* rock-salt indium(III) nitride (Fm3̄m), +1% uniaxial deformation along [111]: GFN1-xTB (tight binding) (remark: without LO-TO splitting) highest optical phonon frequency at Γ 256 cm⁻¹; vs observed: InN (F-43m): highest zone-centre phonon 457 cm⁻¹ (film, Raman scattering)
* alpha-SnS (Pnma), at 3 GPa: GLLB-SC calculated direct gap Eg,dir 1.318 eV; vs observed: SnS (alpha-SnS, orthorhombic Pnma) at ambient pressure: smallest direct gap 1.39 eV (single crystal, 27 K, spectroscopic ellipsometry)
* N₆PTaZn₄ (Cm), constrained to the Zn₄AsPN₆ lattice: r2SCAN (remark: without LO-TO splitting) highest optical phonon frequency at Γ 950 cm⁻¹
* I₆LaNa₂Tl (R3), external pressure of 2 GPa: r2SCAN a 7.900 Å, c-axis length 21.56 Å, mass density 4.920 g/cc, mean NN distance 3.097 Å, shortest Na–neighbor distance in the first coordination shell 3.057 Å, d_max from Na to its first coordination shell 3.149 Å
* AlAs₂In₅P₄ (P3m1), under biaxial strain of +2.4% in the (0001) plane: PBEsol E(ε) − E(0) 12.15 meV per atom, direction-averaged in-plane stress σip (positive for tension) 3.086 GPa
* As₂In₃N (P3m1), uniaxially strained by +3% along [0001], zero transverse strain: HSE06 N(E) within ~0.2 eV of EF 0.104 states/eV per atom
* AsGaIn₂N₂ (P3m1): HSE06 average volume per atom 17.7 A^3/atom
* AlCl₆Cr (R3̄): HSE12s average volume per atom 20.6 A^3/atom
* Cu₂ScSi₂Y (Imm2): PET-OMat-S (machine-learned potential) maximum zone-centre phonon frequency ω_max of the modelled cell 361.6 cm⁻¹
* Al₆CoIr₂Nb₃ (Cmmm): SCAN N(E) within ~0.4 eV of EF 0.334 states/eV per atom
* BiCdK₃MgO₆ (C2): r2SCAN+rVV10 calculated electronic band gap 1.99 eV
* BGa₂N₂P (Imm2), +2% uniaxial deformation along [001]: HSEsol calculated direct gap Eg,dir 2.235 eV